Simulation summary

According to DFT-PBEsol, SrMg$_{6}$Y intermetallic (space group P4/mmm, no. 123) (lattice fixed to that of CaMg$_{6}$Y) has a phonon-limited in-plane resistivity ρ$_{ab}$ at room temperature of 23.43 μΩ·cm, a c-axis resistivity due to electron-phonon scattering at room temperature of 18.73 μΩ·cm, an electron-phonon interaction constant lambda of 0.367 and an electron mean free path at room temperature of 6.205 nm.
At the DFT-PBEsol level, Hf$_{2}$CS MAX phase shows a phonon-limited in-plane resistivity ρ$_{ab}$ at room temperature of 10.25 μΩ·cm, a c-axis resistivity due to electron-phonon scattering at room temperature of 17.85 μΩ·cm, an electron-phonon interaction constant lambda of 0.136 and an electron mean free path at room temperature of 25.12 nm.
At the DFT-r2SCAN level, rock-salt LaO (space group Fm$\bar{3}$m, no. 225) (biaxial ε$_{∥}$ = -3%, (001) plane) (remark: doubtful) shows a phonon-limited in-plane resistivity ρ$_{ab}$ at room temperature of 25.57 μΩ·cm, a c-axis resistivity due to electron-phonon scattering at room temperature of 29.71 μΩ·cm, an electron-phonon interaction constant lambda of 1.063 and an electron mean free path at room temperature of 3.416 nm. Measurements on unstrained LaO (Fm-3m) find an electron–phonon coupling constant of 0.68 (polycrystal, by McMillan's formula, McMillan equation). Measurements on unstrained LaO (NaCl type, Fm-3m) find a resistivity of 270 μΩ cm (300 K).
At the DFT-PBEsol level, BaAuMg2Si (space group I4mm) (on the lattice of BaAuIn2Si) shows a phonon-limited in-plane resistivity ρ$_{ab}$ at room temperature of 22.08 μΩ·cm, a c-axis resistivity due to electron-phonon scattering at room temperature of 12.95 μΩ·cm, an electron-phonon interaction constant lambda of 0.270 and an electron mean free path at room temperature of 10.57 nm.
At the DFT-PBEsol level, K (space group Im$\bar{3}$m, no. 229) ((001)-plane biaxial strain: +2%, cell clamped out of plane) shows a phonon-limited in-plane resistivity ρ$_{ab}$ at room temperature of 7.474 μΩ·cm, a c-axis resistivity due to electron-phonon scattering at room temperature of 7.574 μΩ·cm, an electron-phonon interaction constant lambda of 0.156 and an electron mean free path at room temperature of 30.07 nm. Experimentally, unstrained K (Im-3m) has a resistivity of 6.15 μΩ cm (273 K), a resistivity of 6.29 μΩ cm (273 K, printed as conductivity) and an electron–phonon coupling constant of 0.13 (empirical, from tunnelling, Tc and specific heat).
At the DFT-r2SCAN level, Ti$_{2}$PdAl$_{8}$ intermetallic (space group P4/mmm, no. 123) shows a phonon-limited in-plane resistivity ρ$_{ab}$ at room temperature of 26.73 μΩ·cm, a c-axis resistivity due to electron-phonon scattering at room temperature of 54.31 μΩ·cm, an electron-phonon interaction constant lambda of 0.448 and an electron mean free path at room temperature of 5.144 nm.
At the DFT-r2SCAN level, magnesium calcium rhodium germanide (MgCaRh$_{2}$Ge$_{2}$) (space group P4mm, no. 99) shows a phonon-limited in-plane resistivity ρ$_{ab}$ at room temperature of 40.49 μΩ·cm, a c-axis resistivity due to electron-phonon scattering at room temperature of 46.39 μΩ·cm, an electron-phonon interaction constant lambda of 0.533 and an electron mean free path at room temperature of 4.890 nm.
According to DFT-r2SCAN, WNi$_{2}$Cu intermetallic (space group P4/mmm, no. 123) has a phonon-limited in-plane resistivity ρ$_{ab}$ at room temperature of 9.387 μΩ·cm, a c-axis resistivity due to electron-phonon scattering at room temperature of 9.491 μΩ·cm, an electron-phonon interaction constant lambda of 0.227 and an electron mean free path at room temperature of 10.97 nm.
According to DFT-r2SCAN, ZrTiGe (space group P-62m) has a phonon-limited in-plane resistivity ρ$_{ab}$ at room temperature of 85.12 μΩ·cm, a c-axis resistivity due to electron-phonon scattering at room temperature of 18.85 μΩ·cm, an electron-phonon interaction constant lambda of 0.204 and an electron mean free path at room temperature of 6.576 nm.
At the DFT-r2SCAN level, Mo$_{5}$W$_{3}$ intermetallic (space group P4/mmm, no. 123) (lattice fixed to that of Ta$_{5}$W$_{3}$) shows a phonon-limited in-plane resistivity ρ$_{ab}$ at room temperature of 8.514 μΩ·cm, a c-axis resistivity due to electron-phonon scattering at room temperature of 9.561 μΩ·cm, an electron-phonon interaction constant lambda of 0.380 and an electron mean free path at room temperature of 11.55 nm.
According to DFT-r2SCAN, lanthanum copper germanide (LaCuGe$_{3}$) (space group I4mm, no. 107) has a phonon-limited in-plane resistivity ρ$_{ab}$ at room temperature of 15.53 μΩ·cm, a c-axis resistivity due to electron-phonon scattering at room temperature of 88.75 μΩ·cm, an electron-phonon interaction constant lambda of 0.587 and an electron mean free path at room temperature of 6.601 nm.
According to DFT-r2SCAN, WC-type MoP ((0001)-plane biaxial strain: +1.5%, cell clamped out of plane) has a phonon-limited in-plane resistivity ρ$_{ab}$ at room temperature of 13.92 μΩ·cm, a c-axis resistivity due to electron-phonon scattering at room temperature of 10.20 μΩ·cm, an electron-phonon interaction constant lambda of 0.287 and an electron mean free path at room temperature of 9.620 nm.
According to DFT-r2SCAN, zirconium niobium phosphide (ZrNbP$_{2}$) (space group R3m, no. 160) has a phonon-limited in-plane resistivity ρ$_{ab}$ at room temperature of 46.73 μΩ·cm, a c-axis resistivity due to electron-phonon scattering at room temperature of 38.72 μΩ·cm, an electron-phonon interaction constant lambda of 0.666 and an electron mean free path at room temperature of 3.333 nm.
At the DFT-r2SCAN level, titanium tungsten germanide (TiWGe) (space group I4mm, no. 107) shows a phonon-limited in-plane resistivity ρ$_{ab}$ at room temperature of 59.02 μΩ·cm, a c-axis resistivity due to electron-phonon scattering at room temperature of 36.50 μΩ·cm, an electron-phonon interaction constant lambda of 0.475 and an electron mean free path at room temperature of 4.574 nm.
At the DFT-PBEsol level, TaAl (space group P4/nmm) (on the lattice of WAl) shows a phonon-limited in-plane resistivity ρ$_{ab}$ at room temperature of 24.36 μΩ·cm, a c-axis resistivity due to electron-phonon scattering at room temperature of 42.20 μΩ·cm, an electron-phonon interaction constant lambda of 0.828 and an electron mean free path at room temperature of 2.905 nm. Experiment gives unstrained TaAl (phase not stated) a resistivity of 27 μΩ cm.
According to DFT-PBEsol, Ti$_{3}$Mo$_{3}$Au$_{2}$ intermetallic (space group R32, no. 155) (remark: doubtful) has a phonon-limited in-plane resistivity ρ$_{ab}$ at room temperature of 160.4 μΩ·cm, a c-axis resistivity due to electron-phonon scattering at room temperature of 144.2 μΩ·cm, an electron-phonon interaction constant lambda of 1.195 and an electron mean free path at room temperature of 1.209 nm.